Computed values

According to LDA, Sc2Y (I4/mmm) has a cell volume per atom of 25 Å^3/atom.

According to r2SCAN, RhAsS (P2_13, cubic) has a cell volume per atom of 16 Å^3/atom.

At the MS0 level, Cu2InScO4 (P2/m) shows a cell volume per atom of 13 Å^3/atom.

At the r2SCAN level, CsCd2GaSe4 (I-42m) (remark: doubtful: a reported test of magnetic order or of stability may not show what is said of it) shows a cell volume per atom of 30 Å^3/atom.

At the HSE06 level, PtCaGe (Imm2, orthorhombic) (at 4.5 gigapascals) shows a cell volume per atom of 19 Å^3/atom. As measured, PtCaGe (Pnma) at ambient pressure has a volume of 19.59 Å³/atom (diffraction).

According to PET-OMat-S (machine-learned potential), Hg3CdH4Br4 (P1, triclinic) has a cell volume per atom of 30 Å^3/atom.

At the r2SCAN+D3(BJ)-ATM level, CdCu2SiS2Te2 (C2, monoclinic) shows a cell volume per atom of 23 Å^3/atom.

According to MACE-MPA-0 (machine-learned potential), ZrTiO4 (I-4m2) has a cell volume per atom of 13 Å^3/atom.

According to r2SCAN, Zn4Mg2Se4STe (P1, triclinic) has a cell volume per atom of 24 Å^3/atom.

According to HSE06, Pd5Ge (C2/m, monoclinic) has a cell volume per atom of 15 Å^3/atom.

According to rSCAN, ZnO (F-43m) (-1.2% uniaxial strain along [001]) has a cell volume per atom of 12 Å^3/atom. In the lab, unstrained ZnO (P63mc) shows a volume of 11.90 Å³/atom (293 K, diffraction).

According to optB88-vdW, InScLiCa (F-43m, cubic) has a cell volume per atom of 24 Å^3/atom.

According to PBEsol, InGaAlAs3 (C2221) has a cell volume per atom of 24 Å^3/atom.

At the PBEsol level, RuTa2 (I4/mmm, tetragonal) shows a cell volume per atom of 16 Å^3/atom.

According to vdW-DF-C09, half-Heusler PdScSb (+0.5% equibiaxial strain in (001)) has a cell volume per atom of 21 Å^3/atom.

At the HSEsol level, Ti2Hf2C (P-3m1, trigonal) shows a cell volume per atom of 17 Å^3/atom.

At the PET-OMat-S (machine-learned potential) level, Au2SnSb (R-3m) (+1.5% biaxial strain in the (11-20) plane) shows a cell volume per atom of 24 Å^3/atom.

According to PBEsol, SnCdMgS3 (P3m1, trigonal) (+0.5% equibiaxial strain in (11-20)) has a cell volume per atom of 20 Å^3/atom.

According to PET-MAD-S 1.6 (machine-learned potential), calcium fluoride (Fm-3m, cubic) has a cell volume per atom of 13 Å^3/atom. Experimentally, it has a volume of 13.59 Å³/atom (diffraction).

At the PBEsol level, AuNb5 (P4/mmm, tetragonal) shows a cell volume per atom of 17 Å^3/atom.

According to PBEsol, AlLi2H5 (P4/mmm, tetragonal) has a cell volume per atom of 10 Å^3/atom.

At the PBEsol level, ordered Si0.3Ge0.7 (R3m, rhombohedral) (+2% equibiaxial strain in (0001)) shows a cell volume per atom of 23 Å^3/atom.

At the rVV10 level, Y2S2BrI (Pmm2, orthorhombic) shows a cell volume per atom of 32 Å^3/atom.

According to LDA, ordered Zr0.5Hf0.5Zn2 (F-43m, cubic) has a cell volume per atom of 15 Å^3/atom.